DFT results

When ordered W0.5Mo0.5S0.5TeSe0.5 in Pmn21, no. 31 is calculated with PBE+D3(BJ), the electron band mass is 0.42 m_e. When Co4Ni3Cu in Pmmm, no. 47 (pressure: 4 GPa) is calculated with AM05, the electronic DOS in a window of about ±0.2 eV centered on the Fermi energy is 1.175 states/eV per atom, the spin polarisation near the Fermi level is -71.30 % and the highest spin magnetic moment among all atomic sites is 1.590 μB. We ran rVV10 on GeBi2Te4 in R3m, no. 160 ((0001) in-plane biaxial strain of -1.5%) and found that its a is 4.357 Å, its lattice parameter c is 43.02 Å, its theoretical density is 7.052 g/cm^3, its mean nearest-neighbor separation is 3.061 Å, its shortest center-to-vertex distance in the Ge coordination polyhedron is 2.886 Å and its maximum first-shell bond length around germanium is 2.886 Å. Experimentally, unstrained GeBi2Te4 (hexagonal, R-3m) has a density of 7.54 g/cm³. When orthorhombic ZnGeN2 in Pna21, no. 33 is calculated with GGA-PBEsol, the cell volume per atom is 11.4 Å^3/atom. Measurements on ZnGeN2 (Pna21) find a volume of 11.40 Å³/atom (diffraction). When GeSi2N4 in Cc, no. 9 ((001) in-plane biaxial strain of -1%) is calculated with GFN1-xTB (tight binding), the strain energy is 2.403 meV/atom and the average in-plane stress (tensile positive) is -3.586 GPa. When Zn8S5Se3 in P3m1 (+2% uniaxial strain along [1-100], other dimensions held) is calculated with HSE06@PBE, the calculated minimum direct band gap is 2.391 eV. We ran bond-order (force field) on wurtzite GaAs in P63mc and found that its cell volume per atom is 22.7 Å^3/atom. As measured, GaAs (F-43m) has a volume of 22.59 Å³/atom (diffraction). When Ag2Mg2CS in P4mm, no. 99 is calculated with AM05, the calculated VBM–CBM gap is 0.42 eV. We ran r²SCAN on InGa3Al2P6 in P3m1 (on the lattice of InGa3Al2As6) and found that its mean nearest-neighbor separation is 2.459 Å and its average P-site bond length (4 nearest neighbors) is 2.488 Å. When a two-dimensional (2D) nanosheet of MoO3 is calculated with HSE06@PBE, the calculated VBM–CBM gap is 3.23 eV. When ordered Mg1.5Zn0.5SiO4 in R-3m, no. 166 (+2.4% biaxial strain in (0001), no Poisson relaxation) is calculated with GGA-PBE, the mean nearest-neighbor separation is 1.817 Å, the shortest center-to-vertex distance in the Si coordination polyhedron is 1.691 Å and the maximum first-shell bond length around silicon is 1.698 Å. We ran GGA-PBE on a two-dimensional (2D) nanosheet of SbAsN2 and found that its a is 5.161 Å, its lattice parameter b is 5.181 Å, its mean nearest-neighbor separation is 1.953 Å, its distance between the outermost atomic planes is 2.483 Å, its shortest center-to-vertex distance in the As coordination polyhedron is 1.900 Å and its maximum first-shell bond length around arsenic is 1.948 Å.